Computed values

compound & space group & system & measured & functional & remark & result \\
\hline
AlBN₂ & P3̄m1, No. 164 & - & - & rVV10 & - & volume 12.6 Å³/atom \\
Ga₃PAsSb & P3m1, No. 156 & - & - & PBE+D3 & - & volume 24.3 Å³/atom \\
Mg₂Zn₂S₃Se & Amm2, No. 38 & - & - & PW91 & - & mean electron mass 0.20 m_e \\
Ga₄SbAs₃ & P4̄3m, No. 215 & - & - & DFT-PBEsol & - & shear modulus (Hill average) 36.47 GPa; Young's modulus (Hill average) 91.91 GPa; elastic constant C11 98.59 GPa; elastic constant C12 46.52 GPa; elastic constant C44 45.70 GPa; Poisson's ratio (Hill average) 0.260 \\
TaVN₂ & P4/mmm, No. 123 & - & - & optB88-vdW & - & energy of formation -1.14 eV/atom \\
W₂MoO₉ & Cmmm, No. 65 & +1.5% biaxial strain in the (001) plane & - & PET-OMat-S (machine-learned potential) & - & volume 15.9 Å³/atom \\
Fe7PbO12 & C2/m & - & - & DFT-r2SCAN & - & net moment 0.30 μB/atom \\
Re3Co3Pt2 & P-6m2 & - & - & revPBE & doubtful: it includes the strain energy of another functional's geometry & energy of formation 0.03 eV/atom \\
BaCoSi & P21/c & - & - & DFT-PBE & - & lattice constant a 12.35 Å; lattice constant b 6.631 Å; lattice constant c 7.465 Å; β of the conventional cell 99.40 ° \\
InGa2N3 & I-4m2 & -1% uniaxial strain along [001] & - & DFT-PBEsol & - & mean transverse strain 0.376 % \\
KLaTi₂O₆ & P4/mmm, No. 123 & - & - & WC & doubtful & hole mass (harmonic mean over directions) 1.377 m_e \\
TaNbN₂ & P6̄m2, No. 187 & -1% uniaxial strain along [0001] & - & DFT-PBE & - & theoretical band gap 0.00 eV \\
Cd₃Hg₅S₈ & P3m1, No. 156 & - & - & Stillinger-Weber (force field) & - & volume 25.0 Å³/atom \\
PbFeO2 & P4/mmm & - & - & HSEsol & - & theoretical band gap 0.00 eV \\
GaAlP₂ & P3m1, No. 156 & - & - & PET-MAD-S 1.6 (machine-learned potential) & - & shear modulus (Hill average) 48.98 GPa; Young's modulus (Hill average) 122.2 GPa; elastic constant C11 151.7 GPa; elastic constant C12 52.71 GPa; elastic constant C13 34.89 GPa; elastic constant C33 178.7 GPa \\
TaNb₃P₄ & C2, No. 5 & +3% biaxial strain in the (010) plane & - & DFT-PBEsol & - & longest distance from Nb to its first shell of neighbours 2.574 Å; strain normal to the (010) plane -2.485 % \\
HfGeO₄ & Cmmm, No. 65 & - & - & DFT-PBE & - & mean electron mass 0.32 m_e \\
ZrTa₂ & I4/mmm, No. 139 & -3% uniaxial strain along [001] & - & DFT-PBEsol & - & lowest optical phonon at the zone centre (negative if imaginary) 144.2 cm⁻¹ \\
Mn₂ZrTiO₆ & R3, No. 146 & - & - & mBJ & not the ground state & largest spin moment on one atom 4.577 μB \\
PdPtSbP & P3m1, No. 156 & - & - & DFT-PBE & - & density of states within about 0.2 eV of the Fermi level 0.492 states/eV per atom; mean Fermi velocity 5.893 10⁵ m/s \\
Zr₂S₃Te & Pmn2₁, No. 31 & on the lattice of Mo2S3Te & - & rev-vdW-DF2 & doubtful & density of states within about 0.4 eV of the Fermi level 0.601 states/eV per atom \\
Y₂ScInN₄ & R3m, No. 160 & at 8 GPa & - & DFT-PBEsol & - & mean electron mass 0.35 m_e \\
NbMoSe4 & P-6m2 & at 6 GPa & - & DFT-PBE & - & density of states at the Fermi level 0.436 states/eV per atom \\
ZrTiSe₄ & I4̄m2, No. 119 & +1.5% uniaxial strain along [100] & unstrained ZrTiSe4 (P2/m): volume = 23.13 Å³/atom (diffraction) & GFN1-xTB (tight binding) & - & volume 23.5 Å³/atom \\